Computed values

HgAg2O2 (P43212, #96) | r2SCAN | volume 16.2 Å3/atom; vs measured: volume = 16.05 Å³/atom (diffraction)
Sr4Ni (Cmcm), no spin | r2SCAN+rVV10 | E_form 0.04 eV per atom
Rh6NbMg5 (P-3m1, #164) | r2SCAN | volume 15.0 Å3/atom
Ag3SbS4 (Pmn21, #31), substitutional Pd impurity at the Ag site (PdAg) | r2SCAN, against HSE06's band edges | depth of the donor charge transition level from the CBM 0.77 eV | depth ΔE of the deepest defect level from the closer of Ec and Ev 0.42 eV | acceptor ionization energy 0.96 eV | classical carrier capture barrier ΔEb 0.94 eV | acceptor PL peak energy 0.66 eV